DFT results

DFT (r2SCAN) run on Ag2Hg2P2Se7S [P1] finished: average volume per atom = 25.1 Å3/atom
PET-OMat-S (machine-learned potential) run on Tl₃VSe₃S [R3m] finished: average volume per atom = 30.3 Å3/atom
DFT-PBEsol run on chalcopyrite AgGaS2 [I-42d], -0.75% uniaxial strain along [001] finished: average volume per atom = 20.9 Å3/atom [measured: unstrained AgGaS2 (I-42d): volume = 21.15 Å³/atom (diffraction)]
DFT (LDA) run on Ga2Al2N3As [Cm] finished: average volume per atom = 13.2 Å3/atom
DFT-PBEsol run on Hf₂V₂W₃ [R3̄m] finished: average volume per atom = 16.1 Å3/atom
SOGGA run on Nb₃MoRu₂ [Cmmm], -0.75% isotropic strain within the (001) plane finished: average volume per atom = 15.5 Å3/atom
DFT (LDA) run on WAl2Cu [P4/mmm] finished: average volume per atom = 13.7 Å3/atom
rigid-ion Morse (force field) run on ZrSnO₄ [I4̄m2] finished: average volume per atom = 13.8 Å3/atom
r²SCAN+rVV10 run on hexagonal Sb₂Te finished: average volume per atom = 31.9 Å3/atom
PET-OMat-S (machine-learned potential) run on AgScGa [P6₃/mmc] finished: average volume per atom = 18.7 Å3/atom
r²SCAN+SOC run on Zr6PdIn [Pm-3] finished: average volume per atom = 21.4 Å3/atom
DFT (r2SCAN) run on TiGe₃Te₈ [P2] finished: average volume per atom = 30.0 Å3/atom